Simulation summary

LAK predicts that Rh4TiMg3 (space group P4/mmm) ([001] axis strained uniaxially by +2.4%) has a density of states within about 0.2 eV of the Fermi level of 0.346 states/eV per atom.

rSCAN gives InBaSiF (space group P4/nmm) a density of states within about 0.2 eV of the Fermi level of 0.102 states/eV per atom.

DFT (PBEsol) predicts that In2Ga2N3As (space group P3m1) has a density of states within about 0.2 eV of the Fermi level of 0.097 states/eV per atom.

r2SCAN meta-GGA predicts that BiTi2Sc2Sb (space group I4mm) has a density of states within about 0.2 eV of the Fermi level of 1.095 states/eV per atom, a shear modulus (Hill average) of 48.06 GPa, a Young's modulus (Hill average) of 122.6 GPa, an elastic constant C11 of 129.4 GPa, an elastic constant C12 of 70.19 GPa and an elastic constant C13 of 63.19 GPa.

rev-vdW-DF2 predicts that VNb2S3Se3 (space group P3m1) has a density of states within about 0.2 eV of the Fermi level of 0.609 states/eV per atom, a spin polarisation near the Fermi level of 1.74 % and a largest spin moment on one atom of 0.784 μB.

r2SCAN meta-GGA predicts that Zr5N4 (space group I4/m) has a density of states within about 0.2 eV of the Fermi level of 0.459 states/eV per atom.

PBEsol+SOC predicts that Ni4VHfSi4 (space group Cmmm) (constrained to the HfZrNi4Si4 lattice) has a density of states within about 0.2 eV of the Fermi level of 0.647 states/eV per atom, a largest spin moment on one atom of 1.196 μB and a largest orbital moment on one atom, in size of 0.003 μB.

DFT-LDA gives TiSi3TaC5 (space group P3m1) a density of states within about 0.2 eV of the Fermi level of 0.308 states/eV per atom.

r2SCAN meta-GGA gives WMoIr2Co4 (space group Amm2) (+1% biaxial strain in the (001) plane) a density of states within about 0.2 eV of the Fermi level of 0.506 states/eV per atom, a spin polarisation near the Fermi level of 11.28 % and a largest spin moment on one atom of 1.213 μB.

DFT-LDA predicts that Heusler NbCo2Al (space group Fm-3m) (-0.5% uniaxial strain along [001]) has a density of states within about 0.2 eV of the Fermi level of 0.731 states/eV per atom, a mean Fermi velocity of 2.290 10⁵ m/s, a spin polarisation near the Fermi level of 2.81 % and a largest spin moment on one atom of 0.822 μB. In experiments on unstrained NbCo2Al (Fm-3m), the ordered moment is 0.67 μB (for Co).

r2SCAN meta-GGA gives Ga2As2Se3Te3 (space group P2/m) (on the lattice of Ga2Sb2Se3Te3) a density of states within about 0.2 eV of the Fermi level of 0.393 states/eV per atom.

HSE06+D3(BJ) gives Pt2TiS2Se4 (space group P3m1) (pressurized to 1 GPa) a density of states within about 0.2 eV of the Fermi level of 0.160 states/eV per atom.

HSE06 hybrid DFT gives InAg7 (space group Fmmm) (constrained to the Ag7Al lattice) a density of states within about 0.2 eV of the Fermi level of 0.213 states/eV per atom.

vdW-DF-cx predicts that PdSrP (space group P63/mmc) has a density of states within about 0.2 eV of the Fermi level of 0.652 states/eV per atom.

HLE17 gives Cr2Nb3 (space group I4/mmm) a density of states within about 0.2 eV of the Fermi level of 0.931 states/eV per atom.

r2SCAN meta-GGA gives Fe2Mn (space group Cmcm) a density of states within about 0.2 eV of the Fermi level of 1.558 states/eV per atom, a shear modulus (Hill average) of 164.9 GPa, a Young's modulus (Hill average) of 421.6 GPa, a Poisson's ratio (Hill average) of 0.278, a longitudinal speed of sound in a polycrystal of 7.660 km/s and a transverse speed of sound in a polycrystal of 4.246 km/s.

DFT (PBEsol) predicts that CoRhMnGe (space group F-43m) has a density of states within about 0.2 eV of the Fermi level of 0.277 states/eV per atom, a mean Fermi velocity of 5.889 10⁵ m/s, a spin polarisation near the Fermi level of 88.53 %, a shear modulus (Hill average) of 80.14 GPa, a Young's modulus (Hill average) of 214.3 GPa and an elastic constant C11 of 285.6 GPa.

MS1 gives HfFeAs (space group P-62m) (remark: not the ground state) a density of states within about 0.2 eV of the Fermi level of 0.361 states/eV per atom, a spin polarisation near the Fermi level of 24.11 % and a largest spin moment on one atom of 1.472 μB.

r2SCAN meta-GGA predicts that Ni7Mo (space group P-6m2) (ε_biax = +1% in the (0001) plane) has a density of states within about 0.2 eV of the Fermi level of 1.109 states/eV per atom, an energy relative to the unstrained cell of 3.033 meV/atom and a mean in-plane stress, positive in tension of 4.245 GPa.

HSE06 hybrid DFT gives Co3Si (space group P63/mmc) (+3% [0001] uniaxial strain, lateral dimensions fixed) a density of states within about 0.2 eV of the Fermi level of 0.499 states/eV per atom, an energy relative to the unstrained cell of 14.03 meV/atom and a uniaxial stress, positive in tension of 14.64 GPa.

TASK gives rhombohedral Bi (ε_biax = +1% in the (10-10) plane) a density of states within about 0.2 eV of the Fermi level of 0.038 states/eV per atom.

r2SCAN meta-GGA predicts that Al2Cu4Ru (space group I4mm) has a density of states within about 0.2 eV of the Fermi level of 0.738 states/eV per atom.

r2SCAN meta-GGA gives Pd4NiIr (space group Amm2) (+1.5% (001) biaxial strain, out-of-plane dimension fixed) a density of states within about 0.2 eV of the Fermi level of 1.046 states/eV per atom, a spin polarisation near the Fermi level of -26.18 % and a largest spin moment on one atom of 1.204 μB.

MS2 gives D019 Ir3Mo (ε_biax = -0.5% in the (0001) plane) (remark: doubtful: the average over energy may be far from the value at the Fermi level itself, and can even change the other way) a density of states within about 0.2 eV of the Fermi level of 0.576 states/eV per atom.